Simulation summary

| crystal | symmetry | system | theory | mean atomic volume [Å^3/atom] | expt. |
|---|---|---|---|---|---|
| V (vanadium) | P6/mmm, No. 191 | spin polarization neglected | DFT (PBE) | 13.8 | V (Im-3m): volume = 13.88 Å³/atom (diffraction) |
| Cu2Co7O9 | C2/m | - | r²SCAN+U | 9.8 | - |